DFT results

Si2CGe [R3m, No. 160]; PBE+D3 (remark: doubtful: it includes the strain energy of another functional's geometry); E_form 0.38 eV per atom
MoSeTe [P3m1, No. 156], two-dimensional structure, 4 layers; rev-vdW-DF2; calculated lowest direct bandgap 0.775 eV
PtSeTe [P3m1], neutral Te-on-Pt antisite, 27-atom cell; PBEsol; mean outward NN displacement Δr around the defect 0.233 Å; largest displacement magnitude among host-lattice atoms 0.488 Å
ε-FeSi-type nickel monosilicide, neutral C interstitial defect (C(i)), 32-atom cell; r2SCAN; DOS within ~0.4 eV of EF 0.306 states/eV per atom
SbGaSe2Te [Cm]; PBEsol+D3(BJ) (remark: doubtful); DOS within ~0.2 eV of EF 0.192 states/eV per atom
SnPtS2Se2 [Pm, No. 6]; PET-MAD-S 1.6+D3(BJ) (machine-learned potential); G_VRH 26.26 GPa; VRH Young's modulus 65.58 GPa; ν_VRH 0.249
tantalum (Ta) [Im-3m, No. 229], (111) face, 7.6 Å film; PBEsol; calculated bandgap 0.00 eV; vs measured: bulk Ta (Im-3m): band gap = 0 eV (a metal, no gap)
wurtzite boron nitride, neutral interstitial B (B(i)), 48-atom cell; r2SCAN (remark: doubtful); maximum atom-resolved spin moment 0.386 μ_B
As3P [R-3m, No. 166]; rev-vdW-DF2; bulk modulus K 50 GPa
cubic spinel cadmium indate; PBE; E_form -1.43 eV per atom
FeB-type YPt [Pnma]; PBEsol; atomic volume 21.4 Å^3/atom
rubidium cadmium chloride (RbCdCl3) [Pm-3m, No. 221]; LDA; atomic volume 26.4 Å^3/atom; vs measured: RbCdCl3 (Pnma): volume = 26.90 Å³/atom (diffraction)
(110) InGa2P3 surface [Cmc2_1, No. 36], 7.7 Å film; HSE06@PBE; IP 5.95 eV
ordered Mo0.5W0.5Te2, two-dimensional structure; revPBE; work function 4.44 eV
LaNi2B2C [I4/mmm], neutral B vacancy, 30-atom cell; PBEsol; DOS within ~0.4 eV of EF 0.348 states/eV per atom
CdZn5Se5Te [Cm, No. 8], neutral Te-on-Zn antisite (TeZn) (site 2 of 5), 36-atom cell; HSE06; calculated largest energy gap near the Fermi level 1.210 eV; calculated E_gap (HOMO-LUMO) 1.210 eV
(110) ordered KBr0.5I0.5 surface [P4/mmm, No. 123], 8.9 Å film; PBE; electron affinity χ 1.95 eV
rubidium aluminate (RbAlO2) [Pna2_1, No. 33]; SevenNet-0 (machine-learned potential); bulk modulus K 58 GPa
(010) YCoC2 surface [Amm2, No. 38], 4.5 Å film; r2SCAN (remark: doubtful); DOS within ~0.2 eV of EF 0.243 states/eV per atom
delta-gallium selenide; revPBE+D3(BJ); calculated lowest direct bandgap 1.013 eV; vs measured: GaSe (P63mc): band gap = 2.3 eV (film, 3 layers, 77 K, scanning tunnelling spectroscopy)
wurtzite cadmium sulfide [P6_3mc, No. 186]; PBEsol; atomic volume 24.8 Å^3/atom; vs measured: volume = 25.12 Å³/atom (diffraction)
Y2Ga4ScAlN8 [P3m1, No. 156]; PBEsol (remark: doubtful: the cell and its end members may not have kept one structure); alloy formation enthalpy from the P3m1 parent compounds YGa2AlN4 and YGa2ScN4 5.601 meV per atom
WMo6 [R-3], (11-20) surface, 17.6 Å film; EAM (force field); E_surf 2.40 J/m²
antiperovskite Sc3InC [Pm-3m]; LDA; atomic volume 17.7 Å^3/atom